We ran HSE06@PBE on the (110) surface of zinc-blende GaP (F-43m) (7.7 Å film) and found that its ionisation energy is 5.80 eV. In experiments on it, the ionisation energy is 6.01 eV ((110) face).
We ran HSE06@PBE on a sheet of In2SeS (R3m) (1 layer) (remark: doubtful) and found that its ionisation energy is 6.58 eV.
When an ordered Ga<sub>0.5</sub>Al<sub>0.5</sub>P<sub>0.5</sub>Sb<sub>0.5</sub>(11-20) slab (#156) (d<sub>slab</sub> = 6.1 Å) is calculated with HSE06+D3(BJ), the ionisation energy is 5.45 eV.
When an ordered In<sub>0.4</sub>Ga<sub>0.4</sub>Al<sub>0.2</sub>As(11-20) slab (#160) (d<sub>slab</sub> = 4.2 Å) is calculated with HSEsol, the ionisation energy is 5.75 eV.
We ran revPBE on a sheet of WSe2 and found that its ionisation energy is 5.01 eV.
We ran PBE on the (11-20) surface of wurtzite CdSe (P63mc) (6.4 Å film) and found that its ionisation energy is 5.81 eV. As measured, CdSe (P63mc) has an ionisation energy of 6.65 eV.
When a Cl3 K2 Rb1(110) slab (#139) (d<sub>slab</sub> = 12.7 Å) is calculated with PBEsol, the ionisation energy is 6.14 eV.
When a Ca2 Cl1 F3(11-20) slab (#160) (d<sub>slab</sub> = 5.9 Å) is calculated with WC, the ionisation energy is 6.18 eV.
When a sheet of CrOCl (Pmmn) (2 layers) is calculated with vdW-DF-C09, the ionisation energy is 5.58 eV.
When a two-dimensional structure of In1 Sb3 Se3 Te3 (#8) (1L) is calculated with r2SCAN+D4 (remark: doubtful), the ionisation energy is 5.49 eV.
We ran optB86b-vdW on a two-dimensional structure of ordered W<sub>0.5</sub>Mo<sub>0.5</sub>STe (#6) (1L) (remark: doubtful) and found that its ionisation energy is 5.15 eV.
When the (010) surface of monoclinic ZrO2 (P21/c) (5.2 Å film) is calculated with PBEsol, the ionisation energy is 3.83 eV.
We ran PBEsol on a film, in (110) orientation, of Hg1 Te1 (approximately 7 Å thick) and found that its ionisation energy is 5.00 eV.
When a two-dimensional structure of 1T-SnS<sub>2</sub> (2 ML) is calculated with PBE+D3(BJ), the ionisation energy is 6.74 eV. When SnS2 (P-3m1) is measured, the ionisation energy is 6.44 eV (single crystal, 300 K, slight surface contamination, possible band bending, XPS).
We ran PBE on the (110) surface of chalcopyrite AgInSe2 (I-42d) (10.9 Å film) and found that its ionisation energy is 5.61 eV.
We ran PBE on a rutile TiO<sub>2</sub>(101) slab (d<sub>slab</sub> = 12.5 Å) and found that its ionisation energy is 6.60 eV. When TiO2 (P42/mnm) is measured, the ionisation energy is 7.67 eV (single crystal, (110) face, UPS work function plus XPS valence-band edge).